formula  space group  case  theory  remark  result  measured
trigonal scandium indium aluminum oxide (ScInAl<sub>2</sub>O<sub>6</sub>)  P-3m1  (10-11) face  r²SCAN  -  surface energy 1.57 J/m²  -
rhombohedral Mn<sub>2</sub>InSbO<sub>6</sub>  R3  -  r²SCAN+U  -  energy above competing phases 9 meV/atom  -
orthorhombic cesium strontium antimonide (CsSrSb)  Pnma  -  HSE06+D3  -  theoretical least direct gap 2.20 eV; theoretical band gap with spin-orbit coupling 2.08 eV; density 4.60 g/cm³; energy above competing phases -30 meV/atom  -
orthorhombic scandium titanium oxide (ScTiO<sub>3</sub>)  Pnma  (010) face  r²SCAN  -  surface energy 1.45 J/m²  -
monoclinic indium hafnium sulfide (InHf<sub>3</sub>S<sub>6</sub>)  C2/m  -  r²SCAN+rVV10  -  net moment 0.00 μB per atom  -
B2 NiGa  Pm-3m  -  r²SCAN  -  density 8.95 g/cm³; energy above competing phases 46 meV/atom; cohesive energy 4.09 eV/atom; states at Fermi level 0.40 per eV per atom  -
monoclinic GdCuCd<sub>7</sub>Zn<sub>7</sub>Te<sub>8</sub>Se<sub>8</sub>  Cm  -  HSE  -  theoretical band gap 1.65 eV  -
Y2Mo4O15  P21/c  -  r²SCAN  -  volume 15.9 Å³ per atom  volume 15.79 Å³/atom (293 K, diffraction)
rhombohedral lanthanum indate  R3c  -  HSE  -  theoretical least direct gap 4.37 eV; theoretical band gap with spin-orbit coupling 4.36 eV  -
monoclinic cesium molybdenum oxide (Cs<sub>7</sub>Mo<sub>3</sub>O<sub>13</sub>)  P2<sub>1</sub>/m  -  r²SCAN+U  -  density 4.27 g/cm³; energy above competing phases 37 meV/atom  -
monoclinic Ag<sub>23</sub>CdTcSb<sub>7</sub>O<sub>32</sub>  C2  -  r²SCANh  the magnetic order is undecided  largest atomic moment 1.75 μB; magnetisation 0.04 T  -
Rb2CaHfO4  P2/c  -  G0W0@r²SCAN  -  theoretical band gap by G0W0 6.17 eV  -